compound, symmetry, functional, remark, E_f [eV/atom], lab value
Sb2 U1, "P4/nmm, no. 129", LDA, not the ground state; doubtful: it includes the strain energy of another functional's geometry, -0.15, "formation enthalpy -175.7 kJ/mol (298.15 K, National Bureau of Standards evaluation of thermochemical data)"
Mo3VSe4Te4, Pm, r²SCAN, doubtful: it includes the strain energy of another functional's geometry, -0.51, -
CdZnTiSe4, I-4, MACE-MPA-0 (machine-learned potential), -, -0.74, -
F1 O2 Pt1, "C2221, no. 20", r²SCAN, -, -0.39, -
Mg1 Zn5, "P-62m, no. 189", RPA@r2SCAN, -, -0.01, -
Hf8Si, I4/mmm, r2SCAN+SOC, -, -0.09, -
Ba3 O6 W1, "Fm-3m, no. 225", GGA-PBEsol, -, -2.62, -
Ge1 Ni1 S2, "P4/nmm, no. 129", rev-vdW-DF2, -, -0.18, -
As2 Fe1 Ti4 Zr2, "Amm2, no. 38", GGA-PBEsol, -, -0.63, -
Al3 Cu3 S5 Se1, "P31m, no. 157", PET-OMat-S (machine-learned potential), -, -0.67, -
Ag4 Br8 Cd1 Hg1, "Amm2, no. 38", LDA, -, -0.63, -
delafossite GaCuO2, "R-3m, no. 166", GGA-PBEsol, -, -1.38, -